| Formula | Space group | Method | Remark | Result | experimental value |
|---|---|---|---|---|---|
| cubic ceria(110)/cubic silicon(110) junction, lattice match 2 | - | r2SCAN+rVV10 | - | ideal work of separation (W_sep) 2.27 J m⁻²; shortest film–substrate distance 1.66 Å; interfacial dipole energy -1.83 eV | - |
| tetragonal magnesium fluoride (110)/trigonal BaMg2P2(0001) junction | - | r2SCAN+rVV10 | - | ideal work of separation (W_sep) 0.606 J m⁻²; shortest film–substrate distance 1.97 Å; interfacial dipole energy 0.324 eV | - |
| R-3c FeBO3(10-14) on Pnma GeS(100) | - | r2SCAN+rVV10 with HSE06 band edges | - | valence-band offset (film minus the substrate) -2.51 eV; conduction-band offset (film minus the substrate) -0.464 eV | - |
| TiB | Pnma | r2SCAN meta-GGA | - | ρ_calc 4.60 g/cm³; energy above the lowest-energy combination of other phases -19 meV/atom; cohesive energy 6.33 eV/atom; N(EF) 0.45 per eV per atom | density 4.5 g/cm³, cohesive energy 279 kcal/mol (298 K) |
| hexagonal molybdenum diselenide (0001)/trigonal zirconium diselenide (0001) junction | - | r2SCAN+rVV10 | - | ideal work of separation (W_sep) 0.290 J m⁻²; shortest film–substrate distance 3.42 Å; interfacial dipole energy -0.148 eV | - |
| film of hexagonal carbon(0001) on monoclinic XeF3(010), lattice match 2 | - | r2SCAN+rVV10 with HSE06 band edges | this method failed a lab check: a barrier's change between two metals on one substrate | ΦBn 0.295 eV; ΦBp 3.94 eV | - |
| film of cubic iridium(111) on orthorhombic indium monosulfide (010), lattice match 2 | - | r2SCAN+rVV10 with HSE06 band edges | this method failed a lab check: a barrier's change between two metals on one substrate | ΦBn 0.831 eV; ΦBp 1.06 eV | - |
| antimony telluride/HfSSe vdW heterojunction | - | HSE06 with r2SCAN's spin-orbit shift | - | calculated bandgap of the bottom layer 1.41 eV; calculated bandgap of the top layer 0.718 eV | - |
| Mo0.25W0.75S2/hafnium diselenide vdW heterojunction | - | HSE06 with r2SCAN's spin-orbit shift | - | calculated bandgap of the bottom layer 1.13 eV; calculated bandgap of the top layer 2.05 eV | - |
| Fm-3m Au(100) on I4/mmm Ca4As2O(001) | - | r2SCAN+rVV10 | this method failed a lab check: work of separation | ideal work of separation (W_sep) 1.41 J m⁻² | - |
| tetragonal HgCdTe2(001) [zincblende (100)]/trigonal tin diselenide (0001) junction | - | r2SCAN+rVV10 | - | ideal work of separation (W_sep) 0.239 J m⁻²; shortest film–substrate distance 3.26 Å; interfacial dipole energy -0.245 eV | - |
| cubic zirconium nitride (100)/cubic cesium lead fluoride (100) junction | - | r2SCAN+rVV10 | this method failed a lab check: work of separation | ideal work of separation (W_sep) 1.17 J m⁻² | - |
| β-NaN3(01-12) deposited on trigonal silica(10-10) | - | r2SCAN+rVV10 with HSE06 band edges | - | valence-band offset (film minus the substrate) 2.91 eV; conduction-band offset (film minus the substrate) 0.282 eV | - |
| P21/c HfO2(10-1) on Fm-3m AgBr(110) | - | r2SCAN+rVV10 | - | ideal work of separation (W_sep) 0.916 J m⁻²; shortest film–substrate distance 2.08 Å; interfacial dipole energy -0.792 eV | - |
| fcc gold(100)/sulvanite-type copper tantalum telluride (100) junction | - | r2SCAN+rVV10 | - | shortest film–substrate distance 2.62 Å; interfacial dipole energy 1.18 eV | - |
| hexagonal tungsten mononitride (0001)/tetragonal copper aluminum diselenide (103) junction | - | r2SCAN+rVV10 | this method failed a lab check: work of separation | ideal work of separation (W_sep) 2.87 J m⁻² | - |
| Cmcm Hf3AlN(010) on F-43m CdTe(110) | - | r2SCAN+rVV10 with HSE06 band edges | this method failed a lab check: a barrier's change between two metals on one substrate | ΦBn 0.196 eV; ΦBp 1.09 eV | - |
| Rb2SiAs2 | Ibam | r2SCAN meta-GGA | - | mean atomic volume 33 A^3/atom | - |
| cubic scandium trialuminide (110)/cubic cadmium sulfide (110) junction | - | r2SCAN+rVV10 | this method failed a lab check: work of separation | ideal work of separation (W_sep) 1.52 J m⁻² | - |
| BiScO3 | C2/c | r2SCAN meta-GGA | - | mean atomic volume 14 A^3/atom | BiScO3 (C2): volume 13.73 Å³/atom (diffraction) |
| 1L-Bi2Te3 in contact with ruthenium dioxide (110) | - | r2SCAN+rVV10 | - | energy per unit area to separate the interface into unrelaxed slabs 0.539 J m⁻²; interfacial spacing 2.02 Å; WF of the contact 5.50 eV; sheet-induced vacuum level shift -0.781 eV | - |
| cubic strontium selenide (100) deposited on cubic rubidium calcium fluoride (100) | - | r2SCAN+rVV10 with HSE06 band edges | - | valence-band offset (film minus the substrate) 4.51 eV; conduction-band offset (film minus the substrate) -1.27 eV | - |
| ordered Zr0.625Ti0.375N | R-3m | r2SCAN meta-GGA | - | modulus of rigidity 161 GPa; Young's modulus (Y) 403 GPa | - |
| In0.375Ga0.625As/gallium arsenide heterojunction, coherently strained to (001)-oriented In0.375Ga0.625As | - | HSE06 with spin–orbit coupling | - | conduction-band offset (second layer minus the first layer) 0.237 eV; valence-band offset (first layer minus the second layer) -0.0995 eV; calculated bandgap of the first layer 0.743 eV; calculated bandgap of the second layer 0.880 eV | - |